tantalum(IV) chloride (C2/m) by DFT (PBEsol) -> formation enthalpy -1.38 eV atom⁻¹; vs expt.: formation enthalpy -705 kJ/mol, or -1.461 eV/atom (monoclinic, 298 K)
beta-RuP4 (P-1) by DFT (PBE) -> formation enthalpy -0.47 eV atom⁻¹
thorianite (thorium(IV) oxide) by LAK -> formation enthalpy -4.25 eV atom⁻¹; vs expt.: formation enthalpy -1222 kJ/mol (298 K)
tricalcium tungstate (P21/c) by DFT-LDA -> formation enthalpy -3.18 eV atom⁻¹; vs expt.: formation enthalpy -2930.5 kJ/mol (298 K)
Heusler Co2MnSi by HSE06 hybrid DFT -> formation enthalpy -0.34 eV atom⁻¹; vs expt.: formation enthalpy -169 kJ/mol (at 298 K, by direct synthesis calorimetry)
HfMo2 (Fd-3m) by BEEF-vdW -> formation enthalpy -0.15 eV atom⁻¹; vs expt.: formation enthalpy -19.2 kJ/mol (powder, high-temperature direct synthesis calorimetry)
CeCu2Si2 (I4/mmm) by vdW-DF2 -> formation enthalpy -0.41 eV atom⁻¹
C14 TiMn2 by PET-OMATPES (a learned potential that was trained on r2SCAN), at its own relaxed structure and not DFT's -> formation enthalpy -0.21 eV atom⁻¹; vs expt.: formation enthalpy -87 kJ/mol (give or take 0.023, at 298 K, by drop calorimetry)